With DFT (LDA), we obtain for hexagonal CuNiP [P-62m] (remark: doubtful: it includes the strain energy of another functional's geometry) a formation energy of -0.11 eV/atom.
Calculations on tetragonal BaHI [P4/nmm] with DFT (LDA) yield a static dielectric constant of 9.4.
With PBE0, we obtain for epsilon-In2S3 (under biaxial strain of +1.6% in the (0001) plane) (remark: doubtful: the step to a band edge, which was taken from another method's bands, may not hold here) a computed band gap of 1.69 eV. When unstrained In2S3 (I41/amd) is measured, the band gap is 2.1 eV.
Calculations on rhombohedral Pt3NiO4 [R-3] with DFT (r2SCAN) yield a magnetic moment of 0.18 μB/atom.
Calculations on rhombohedral Rh3Cu3In2 [R-3m] (constrained to the Rh3Cu3Al2 lattice) with revPBE yield a density of states within about 0.2 eV of the Fermi level of 0.627 states/eV per atom.
With RPBE, we obtain for tetragonal SrCrO4 [I41/amd] (remark: without LO-TO splitting) a highest zone-center phonon of 889 cm-1. Experimentally, SrCrO4 (P21/c) has a highest zone-centre phonon of 970 cm⁻¹ (single crystal, Raman spectroscopy).
Calculations on Ga5AlN6 [R3] with DFT (r2SCAN) yield a volume of 11.3 Å³/atom.
Calculations on Na2TaNbO6 [P4/mmm] with DFT (PBEsol) yield a lowest optical phonon at the zone centre (negative if imaginary) of -152.0 cm⁻¹, a mean electronic relative permittivity of 5.719, a long-wavelength refractive index (mean over directions) of 2.392 and a birefringence (extraordinary less ordinary index) of -0.006.
With DFT (LDA), we obtain for a sheet of ScTeCl (+2.4% uniaxial strain in its plane, at right angles to a shortest lattice vector) a transverse strain in the plane of -0.816 %.
With DFT (r2SCAN), we obtain for orthorhombic TiTaRuCo [Pmmm] a magnetic moment of 0.43 μB/atom.
Calculations on TaNbCo4 [P-6m2] (-1% biaxial strain in the (0001) plane) with DFT (PBEsol) yield a density of states within about 0.4 eV of the Fermi level of 1.432 states/eV per atom, a largest spin moment on one atom of 0.000 μB and a mean in-plane stress, positive in tension of -5.083 GPa.
With DFT (PBEsol), we obtain for orthorhombic LaSb3O9 [C2221] a density of 4.715 g/cm³, a mean distance to the nearest neighbour of 1.913 Å, a lattice constant a of 9.458 Å, a lattice constant b of 12.23 Å, a lattice constant c of 7.894 Å and a mean distance from the Sb site to its 4 nearest neighbours of 1.901 Å.